Within PBEsol, PtHfGe (F-43m, no. 216) (on the lattice of TiPtGe) is found to have a G_Hill of 77.82 GPa, a polycrystalline Young's modulus (Hill) of 211.6 GPa, an elastic tensor component C11 of 327.1 GPa, an elastic tensor component C12 of 213.6 GPa and an elastic tensor component C44 of 96.18 GPa. Within PBEsol, Hf3Si3N8 (C2) is found to have an average electron effective mass of 0.63 m₀. HgZnCd4Te6 (Pm, no. 6) (+1.5% uniaxial strain along [010]) was studied in r2SCAN, where its hole conductivity effective mass (directional harmonic mean) equals 0.183 m₀, its total energy per atom referenced to zero strain equals 0.937 meV per atom and its uniaxial normal stress (compression negative) equals 0.629 GPa. Within MACE-MPA-0+D3(BJ) (machine-learned potential), MoWSe4 (Pmma, no. 51) (+2% biaxial strain in the (100) plane) is found to have a total energy per atom referenced to zero strain of 11.49 meV per atom and a mean in-plane stress σ_∥ (positive = tensile) of 4.358 GPa. Within PBEsol, GeSn3C4 (R3m, no. 160) is found to have an E_f of 0.99 eV/atom. Within LDA, Mo4SSe5Te2 (P3m1, no. 156) (P3m1 order with 12% unlike pairs) (remark: doubtful: the gap is so narrow that the bands may be inverted) is found to have an average electron effective mass of 0.63 m₀. ScAgO2 (P3m1, no. 156) was studied in r2SCAN, where its min. optical phonon freq. at Γ (imag. as negative) equals 44.30 cm^-1. In experiments on Sb2Te3 (R-3m), the volume is 31.97 Å³/atom (302 K, diffraction). Sb2Te3 (R-3m, no. 166) was studied in LDA, where its atomic volume equals 31.3 Å³/atom. AlGaInSb3 (P3m1, no. 156) was studied in PET-MAD-S 1.6 (machine-learned potential), where its min. optical phonon freq. at Γ (imag. as negative) equals 35.85 cm^-1. Within PBEsol, MgGeO3 (R32, no. 155) (-1.2% biaxial strain in the (0001) plane) is found to have an average electron effective mass of 0.31 m₀. Mo2HfN3 (C2/m, no. 12) (C2/m order with 33% unlike pairs) was studied in LDA, where its computed VBM–CBM gap equals 0.00 eV. YAg2GaH8 (I-4) was studied in PET-MAD-S 1.6 (machine-learned potential), where its elastic tensor component C44 equals 17.03 GPa, its polycrystalline Poisson's ratio ν (Hill average) equals 0.354, its polycrystalline P-wave velocity equals 3.786 km s⁻¹, its shear sound speed (polycrystalline) equals 1.799 km s⁻¹ and its Debye temperature (elastic) equals 274.8 K. Within WC, GaScN2 (R-3m, no. 166) is found to have a computed VBM–CBM gap of 1.41 eV. A sheet of Sc2As2SeS3Te2 (on the lattice of Sc2Sb2SeS3Te2) was studied in PBEsol (remark: doubtful), where its ionization energy equals 6.07 eV. Within MACE-MPA-0+D3(BJ) (machine-learned potential), Al6Se5S (Cm) is found to have an atomic volume of 24.3 Å³/atom. Within PBE, Au3Cl2Br (I4/mmm, no. 139) (remark: without LO-TO splitting) is found to have a highest Γ-point phonon frequency of 160 cm^-1.